compound  space group  case  method  calculated band gap [eV]  observed
WCu8  I4/mmm, #139  -  HSE12s  0.00  -
WReS2Te2  Cm, #8  at 6 GPa  LDA  0.00  -
VTi3S4Te4  P3m1  -  LDA  0.00  -
C2H6Se6  P2_1/c, #14  at 2 GPa  r²SCAN+D3(BJ)  0.18  -
ordered Ba0.25Sr0.75O2  Fmmm, #69  -3% uniaxial strain along [001]  GW (G0W0@r²SCAN)  5.06  -
AgBiSiSe4  I-4, #82  -  HSE06  1.55  -
Ti3Co2NiSi3  Cm  -0.75% biaxial strain in the (001) plane  PBEsol  0.00  -
ZnBi2O6  Pnnm  -  SCAN  0.33  ZnBi2O6 (P42/mnm): band gap = 1.8 eV (approximate, n-type conducting)
C6N4  P2_1/c, #14  +0.8% biaxial strain in the (010) plane  LDA  2.04  -
Fe2GaSi  P4/mmm, #123  -  vdW-DF2  0.00  -
rutile TaO2  -  -  HSE06  0.00  TaO2 (P42/mnm): band gap = 0.3 eV (film, spectroscopic ellipsometry)
NaBiW2Se8  C2/m, #12  -  sX-LDA  0.17  -
HfZrTi2C2N2  C2/m, #12  -  HSE06  0.00  -
Ba4PtSeI2  P2/m, #10  -  mBEEF  0.00  -
monoclinic LaTaO4  P2_1/c, #14  -  B3LYP  5.29  -
Y3Pt2Ag3  P-62m, #189  -  HSE06  0.00  -